First-principles data

Mg3La3Ir2Au (space group P-62m) was studied in r2SCAN+SOC, where its calculated Eg equals 0.00 eV.
Within TM, tetragonal MnAlGe (manganese aluminum germanide) (space group I4mm) is found to have a calculated Eg of 0.56 eV. Experiment gives MnAlGe (P4/nmm) a band gap of 0 eV (metallic, no gap).
A 2D sheet of monoclinic Hf3S3Se2Te (space group Cm) (2-layer stack) was studied in LDA (remark: doubtful: the gap is so narrow that the bands may be crossed or inverted), where its calculated Eg equals 0.05 eV.
A (0001)-oriented surface of trigonal Na3ScBr6 (sodium scandium bromide) (space group P-31c) (19.4 Å thick film) was studied in HSE12, where its calculated Eg equals 4.99 eV.
Within r²SCAN, Cd4MgSTe2Se2 (space group C2/m) is found to have a calculated Eg of 0.00 eV.
Within HSE06, tetragonal IrPtNi3Al5 intermetallic (space group P4mm) is found to have a calculated Eg of 0.00 eV.
Within vdW-DF3-opt2, triclinic ordered Ca5N2Se1.5S0.5 (space group P1) is found to have a calculated Eg of 1.27 eV.
Within HISS, monoclinic MnFeB8 (manganese iron boride) (space group P2/m) is found to have a calculated Eg of 0.00 eV.
Within HSE12+SOC, a sheet of WMoSSe3 (space group Pmc21) (1 layer) is found to have a calculated Eg of 2.08 eV.
A (11-20)-oriented surface of trigonal CaIn2Ge2 (calcium indium germanide) (space group P-3m1) (4.4 Å thick film) was studied in HSE06, where its calculated Eg equals 0.74 eV.
a rhombohedral Sc2PBi(11-20) slab (space group R-3m) (3.8 Å thick film) was studied in r2SCAN+SOC, where its calculated Eg equals 0.65 eV.
tetragonal Na3CoO2 (sodium cobalt oxide) (space group P4_2/mnm) was studied in HSE06, where its calculated Eg equals 2.33 eV.
Within HISS+SOC, a 2D sheet of hexagonal PtTe2 (platinum telluride) (space group P6_3mc) (3-layer stack) is found to have a calculated Eg of 0.00 eV. Experimentally, PtTe2 (layered 1T, P-3m1) has a band gap of 0.5 eV (monolayer, scanning tunneling spectroscopy).
an orthorhombic ordered GaP0.4Sb0.6(1 0 0) slab (space group Imm2) (8.3 Å thick film) was studied in r²SCAN, where its calculated Eg equals 1.11 eV. As measured, GaP0.4Sb0.6 (alloy, zinc blende, F-43m) has a band gap of 1.04 eV (film, 300 K, spectroscopic ellipsometry).
ZrNi2Sn (space group P63/mmc) was studied in HSEsol, where its calculated Eg equals 0.00 eV. In the lab, ZrNi2Sn (Heusler, Fm-3m) shows a band gap of 0 eV (a metal, no gap).
Within PBEsol, a (0 0 1)-oriented surface of cubic Ni4CuSe8 (nickel copper selenide) (space group F-43m) (14.8 Å thick film) is found to have a calculated Eg of 0.00 eV.